Computed values

[DFT-PBEsol] Rb2MnF5 [P4/mmm], on the lattice of Cs2MnF5: net magnetic moment = 0.50 μB/atom
[MACE-MPA-0 (machine-learned potential)] MoSSc₂ [R-3m]: lowest optical phonon at the zone centre (negative if imaginary) = 37.29 cm⁻¹
[PET-OMAD-S (machine-learned potential)] La₂PPt₈ [Amm2]: shear modulus (Hill average) = 54.27 GPa, Young's modulus (Hill average) = 146.9 GPa, Poisson's ratio (Hill average) = 0.354, longitudinal speed of sound in a polycrystal = 3.948 km/s, transverse speed of sound in a polycrystal = 1.877 km/s, elastic Debye temperature = 238.4 K
[DFT-r2SCAN] W3MoO12 [Pmmm], -1.6% biaxial strain in the (010) plane: longest distance from W to its first shell of neighbours = 1.902 Å, strain normal to the (010) plane = 1.254 %
[DFT-r2SCAN] Mn2SiSe4 [I-42m] (remark: doubtful: it relaxed to a cell whose proportions differ from the given one's by over 8%): formation energy = -0.76 eV/atom
[BEEF-vdW] Mn₂Mo₃ [P4/mmm]: density of states within about 0.2 eV of the Fermi level = 1.238 states/eV per atom, spin polarisation near the Fermi level = 44.29 %, largest spin moment on one atom = 1.328 μB
[DFT-PBEsol] rhombohedral LaNiO₃: volume = 10.9 Å³/atom; vs expt.: volume = 11.25 Å³/atom (diffraction)
[MS0] Hf₃RuSb₂Zr₃ [P-62m]: formation energy = -0.65 eV/atom
[HLE16] CuKMgSe₂ [P2/c], at the lattice parameters of KMgCuS₂: hole mass (harmonic mean over directions) = 1.282 m_e
[PET-OMat-S (machine-learned potential)] Pd5Ag2Cu2Sn3 [Imm2], -2.4% uniaxial strain along [001]: energy relative to the unstrained cell = 1.709 meV/atom, uniaxial stress, positive in tension = -1.275 GPa
[DFT-PBEsol] CsScSe₂ [C2/c] (remark: doubtful: two programs disagree under PBEsol): mean electron effective mass = 1.45 m_e
[r2SCAN+D3(BJ)] yttrium trichloride (YCl₃) [Pmmn]: calculated smallest direct gap = 4.043 eV